First-principles data

r²SCAN gives MgCd₄S₃Te₂ (R3m) a volume per atom of 28.8 Å³ per atom. r2SCAN0 gives SiGe (P63mc) a volume per atom of 21.0 Å³ per atom. PET-OMat-S (machine-learned potential) gives Pd₂Ge₃ (P6₃/mmc) a volume per atom of 18.3 Å³ per atom. PBEsol predicts that ZnIrF₆ (R3̄) has a volume per atom of 12.4 Å³ per atom. As measured, PdHg (P4/mmm) has a volume of 16.95 Å³/atom (diffraction). MACE-MPA-0 (machine-learned potential) predicts that potarite (PdHg) (P4/mmm) has a volume per atom of 18.0 Å³ per atom. r²SCAN predicts that Pt₂CuAl (P4/mmm) has a volume per atom of 13.8 Å³ per atom. HSE06 predicts that PbZn₄Se₅ (I4̄m2) has a volume per atom of 25.9 Å³ per atom. r2SCAN+rVV10 gives MoS₃ (Pnma) (biaxial ε∥ = +2.4%, (001) plane) a volume per atom of 25.2 Å³ per atom. PBEsol predicts that Cd₂SnGeBi₄ (Ama2) has a volume per atom of 35.8 Å³ per atom. PBEsol predicts that Cd₃Zn₂Te₄Se (Cm) (at 3 GPa) has a volume per atom of 28.5 Å³ per atom. r²SCAN gives YMgAl₄ (F4̄3m) a volume per atom of 19.4 Å³ per atom. As measured, Au5Sn (R32) has a volume of 17.88 Å³/atom (diffraction). AM05 gives Au5Sn (R32) a volume per atom of 17.8 Å³ per atom.